First-principles data

According to DFT (LDA), CaTl2Te4 [No. 66] has a formation energy from the elements of -0.49 eV/atom.

At the DFT-PBEsol level, LaAuInGa2 [No. 44] shows a formation energy from the elements of -0.63 eV/atom.

At the DD-r2SCANH level, NaGaBr3 [No. 12] shows a computed electronic band gap of 5.93 eV.

According to r2SCAN+D3(BJ)-ATM, ScInO3 [No. 31] has an average electronic part of the relative permittivity of 5.023 and a n_avg (long-wavelength limit, mean over directions) of 2.241.

According to DFT-r2SCAN, ZrW [Fd-3m] has a formation energy from the elements of 0.17 eV/atom.

At the LDA+U+SOC level, EuY2O4I [P4/mmm] shows a harmonic mean of the directional hole effective masses of 1.250 m₀, a maximum atom-resolved spin moment of 5.894 Bohr magnetons and a max. abs. orbital moment on a single atom of 1.592 Bohr magnetons.

At the DFT (LDA) level, KNaAsH [No. 156] shows a computed electronic band gap of 0.55 eV.

At the DFT-HSE06 level, FeCd2Ag [No. 123] shows a density of states within about 0.2 eV of the Fermi energy of 0.326 states/eV per atom and a spin polarization around the Fermi energy of -31.12 %.

According to DFT-r2SCAN, YIr2Al3 [No. 191] (remark: doubtful) has an unscreened plasma energy in the basal plane of 3.877 eV.

At the SOGGA11 level, Ta2HfW3 [Cmmm] shows a density of states within about 0.2 eV of the Fermi energy of 0.972 states/eV per atom.

According to GW (G0W0@r2SCAN), CuInAl4O8 [F-43m] has a computed electronic band gap of 1.50 eV.

According to AM05, Ti2NiAg [P4/mmm] (on the lattice of Sc2NiAg) has a density of states within about 0.2 eV of the Fermi energy of 1.710 states/eV per atom, a ⟨v_F⟩ of 1.855 10⁵ m/s, a spin polarization around the Fermi energy of 26.27 % and a maximum atom-resolved spin moment of 0.413 Bohr magnetons.

At the DFT-PBEsol level, SrMnGe [P4/nmm] (+1% uniaxial strain along [001]) shows a mean strain normal to the load axis of -0.160 %.

At the DFT-HSE06 level, Be2Ge2P3Sb [C2] (on the lattice of Be2Ge2P3As) shows an average nearest-neighbor distance of 2.191 Å and an average nearest-neighbor distance at the 4-coordinate Sb site of 2.437 Å.

At the DFT-HSE06 level, Mg2Zn2S3Se [No. 156] (ε_[11-20] = +1%, uniaxial) shows a mean atomic volume of 22.2 Å³/atom.

At the DFT-r2SCAN level, MgSnN2 [Cm] (remark: doubtful) shows a harmonic mean of the directional hole effective masses of 1.464 m₀.

According to vdW-DF3-opt2, ordered Mn2In0.5Al0.5 [No. 65] has a density of states within about 0.2 eV of the Fermi energy of 0.999 states/eV per atom.

At the DFT-HSE06 level, FePb [Cmmm] shows a mean atomic volume of 21.6 Å³/atom.

At the DFT-r2SCAN level, Mo [Im-3m] (-0.8% biaxial strain in the (111) plane) shows a computed electronic band gap of 0.00 eV. As measured, unstrained Mo (Im-3m) has a band gap of 0 eV (a metal, no gap).

At the GFN1-xTB (tight binding) level, Ga2Al2As3Sb [No. 5] (-2% (001) biaxial strain) (remark: without LO-TO splitting) shows a highest Γ-point phonon frequency of 358 cm⁻¹.

At the DFT-r2SCAN level, Pd3NaAg2O6 [No. 10] (remark: without LO-TO splitting) shows a highest Γ-point phonon frequency of 594 cm⁻¹.

At the DFT-HSE06 level, CoPt4Ni [P4/mmm] (+1.5% uniaxial strain along [100]) shows a density of states within about 0.2 eV of the Fermi energy of 0.349 states/eV per atom, a spin polarization around the Fermi energy of -14.90 %, a maximum atom-resolved spin moment of 2.452 Bohr magnetons, a strain energy per atom of 3.126 meV atom⁻¹ and a uniaxial stress σ (positive in tension) of 4.418 GPa.

According to DFT-PBEsol, ordered Ga0.25Al0.75N [No. 6] has a mean atomic volume of 10.7 Å³/atom.

At the DFT-PBEsol level, rhombohedral La2MnNiO6 [No. 148] shows a minimum optical phonon frequency ω_min at the Γ point (imaginary modes negative) of 49.69 cm⁻¹.